Simulation summary

DFT-PBE run on Hf3TaNb2C6 [P-3m1], neutral Hf vacancy (site 1 of 2), 36-atom cell, from the pure elements finished: defect formation energy = 6.4 eV
DFT-PBEsol run on TiNiCa3O6 [R-3c] finished: maximum local spin moment = 1.453 μ_B
MACE-MPA-0 (machine-learned potential) run on HfTiSn2O8 [P3m1] finished: V/N = 29 Å3/atom
revPBE run on Cd2As3I(001) surface [C2/c], 7.8 Å thick finished: electron affinity = 4.2 eV
DFT-PBE run on Al4GaAs3Sb2(11-20) surface [R3m], 6.3 Å thick finished: computed lowest direct band-gap energy E_dir = 0.221 eV
DFT-PBE run on WGeSi [I4mm] finished: V/N = 15 Å3/atom
DFT-PBEsol run on FeMnVTi(110) surface [P4mm], 6.1 Å thick (remark: doubtful) finished: avg. NN distance rNN = 2.396 angstrom, film thickness t from the outermost nuclear positions = 4.299 angstrom, smallest interatomic separation = 2.337 angstrom
SevenNet-l3i5 (machine-learned potential) run on yuanjiangite (SnAu), (10-10)-oriented surface, 15.0 Å thick finished: specific surface energy = 0.3 J/m2
MEAM (force field) run on iron [I4/mmm], neutral single vacancy (V_Fe), 32-atom supercell, referenced to the pure elements finished: defect formation energy = 1.9 eV; vs experiment: Fe (α, Im-3m): vacancy formation energy 1.6 eV (paramagnetic)
DFT (r2SCAN) run on alumotantite (aluminum tantalate), (010)-oriented surface, 16.9 Å thick finished: computed lowest direct band-gap energy E_dir = 3.831 eV
DFT-PBE run on CoAl3(111) surface [Pm-3m], 10.8 Å thick finished: work function = 4.3 eV
ADP (force field) run on hcp nickel finished: V/N = 11 Å3/atom; vs experiment: Ni (Fm-3m): volume 10.94 Å³/atom (diffraction)
DFT-PBE run on rutile-type ZrO2 [P42/mnm], (100) surface, 9.8 Å film finished: IP = 7.5 eV
DFT (r2SCAN) run on hexagonal GeSb2Te4 [R-3m], (10-11) surface, 3.7 Å film finished: work function = 5.0 eV
DFT-PBEsol run on CuAg3 [Pm-3m] finished: V/N = 15 Å3/atom
WC run on germanium-I(111) surface, hydrogen-terminated film, 13.1 Å thick (remark: doubtful: it includes the strain energy of another functional's geometry) finished: surface energy referenced to the bulk and molecular H2 = 0.337 J/m2